First-principles data

Within r2SCAN meta-GGA, a 2D sheet of TaSnTiSe6 is found to have an E_form of -0.83 eV per atom.
When CaBr2 (Pnnm) at ambient pressure is measured, the volume is 32.74 Å³/atom (diffraction). rutile-type CaBr2 (P42/mnm) (at 3 GPa) was studied in r2SCAN meta-GGA, where its volume per atom equals 31.0 Å^3/atom.
ScCu2 (I4/mmm) (at 15 GPa) was studied in DFT (PBEsol), where its volume per atom equals 13.1 Å^3/atom.
YbMg2Bi2 (P-3m1) (-2.4% biaxial strain in the (0001) plane) was studied in SevenNet-0 (machine-learned potential) (remark: without LO-TO splitting), where its highest phonon wavenumber at q = 0 (without LO–TO splitting) equals 195 1/cm.
Within DFT (PBE), WNbAsP3 (No. 8) (16 GPa) is found to have a density of states within about 0.2 eV of the Fermi energy of 0.350 states/eV per atom.
famatinite-type AlGa3As4 (+1.5% (100) biaxial strain) was studied in GFN1-xTB (tight binding) (remark: without LO-TO splitting), where its highest phonon wavenumber at q = 0 (without LO–TO splitting) equals 315 1/cm.
Within DFT (PBEsol), Al2GaP3 (No. 156) (-1% (11-20) biaxial strain) is found to have a volume per atom of 20.1 Å^3/atom.
A 2D sheet of WSnS4 was studied in DFT (PBEsol), where its density of states within about 0.2 eV of the Fermi energy equals 0.335 states/eV per atom.